Calculated properties

According to r2SCAN+rVV10, against HSE06's band edges, the point defect Hᵢ in InP [P4₂/mnm] has a depth of the donor charge transition level from the CBM of 0.40 eV, an acceptor level above the VBM of 1.15 eV, an ionization energy of the deepest defect level, measured from the nearer band edge of 0.40 eV and a formation energy of H_i⁺ at the VBM of 0.69 eV. According to r2SCAN, Mg₂FeTi₃N₆ [Imma] has a magnetization M of 0.0 μ_B/atom. At the r2SCAN level, Y2Hf3CN4 [R-3m] shows a volume of 13 Å^3/atom. At the HSE06 level, Ba3AlBi3 [Cmce] shows a computed energy gap of 0.8 eV. According to r2SCAN+rVV10, Na2Si25C24H15I [P1] has a self-trapped hole (STH) binding energy of 0.99 eV and a single-particle level of the hole polaron measured from the VBM of 2.05 eV. According to r2SCAN, perovskite NaMgH₃ has an E_f of -0.3 eV per atom. When it is measured, the formation enthalpy is -145 kJ/mol, or -0.301 eV per atom (from hydrogen's equilibrium pressures). At the r2SCAN+rVV10 level, the point defect Vac_W⁰ in CsW₃S₇ [C2] (W-rich) shows an energy of formation of 3.4 eV. At the r2SCAN level, Co4Ge3As [Pm] (no spin) shows a mass per unit volume of 8.50 g/cc, an E_coh of 4.29 eV per atom and a DOS(EF) of 0.418 per eV per atom. According to r2SCAN+U, Mg₃Mo₇O₂₄ [R3̄c] has a G-modulus of 22 GPa and a Young's modulus of elasticity of 55 GPa. At the r2SCAN+rVV10 level, Sr₂In₂S₃ (100) [I2₁3] shows a surface energy σ of 0.7 J m⁻². At the r2SCAN+rVV10 level, Li₂CaS₂ [P3̄m1] shows a bulk elastic modulus of 52 GPa. According to the study of a defect (r2SCAN, along one configuration coordinate), Co on Ni's site in KNi2AlO6 [R-3] has a room-temperature linewidth of the acceptor emission band of 0.32 eV and a defect Huang-Rhys factor S of 3.0. At the r2SCAN level, Zn₃Al₂S₆ [C2] shows a mass per unit volume of 3.27 g/cc, an energy relative to the most stable decomposition products of 20 meV/atom and an E_coh of 3.77 eV per atom. At the r2SCAN level, Al₃O₃(PO₄) [R3m] shows a bulk elastic modulus of 188 GPa. At the r2SCAN+rVV10 level, EuMg₃(BF₄)₈ [P1̄] shows an energy relative to the most stable decomposition products of 24 meV/atom. According to r2SCAN, La₃GaO (111) [Pm3̄m] (remark: perhaps lowered by a distortion) has a surface energy σ of 1.0 J m⁻². According to HSE06, LiCu₃Ge₂O₆ [C2/m] has a computed energy gap of 2.5 eV. According to HSE06, Ca₉Zn(AsO₄)₆(O₂) [P1] has a computed minimum direct energy gap of 4.23 eV and a computed SOC-corrected band gap of 4.22 eV. According to r2SCAN+rVV10, Sb₃AsS₆ [P2₁] (no spin) has a volume of 24 Å^3/atom. At the r2SCAN+U level, Ca₂FeAlO₅ [P2₁/m] shows a volume of 12 Å^3/atom. According to r2SCAN, Ce₂Os₃Si [R3̄m] has a mass per unit volume of 13.82 g/cc, an energy relative to the most stable decomposition products of 69 meV/atom, an E_coh of 6.57 eV per atom and a DOS(EF) of 1.43 per eV per atom. According to r2SCAN+U+rVV10, NiMoO₄ [R3̄] has an E_f of -1.6 eV per atom. Experimentally, NiMoO4 (C2/m) has a formation enthalpy of -251.3 kcal/mol (298 K). At the r2SCAN+rVV10 level, the point defect Vac_Br⁰ in Ba₄AsTe₂Br [R3̄m] (Br-rich) shows an energy of formation of 4.3 eV. At the r2SCAN+rVV10 level, Hf₂Zr₄AgHg (102) [Pmmm] shows a work function φ of 3.8 eV.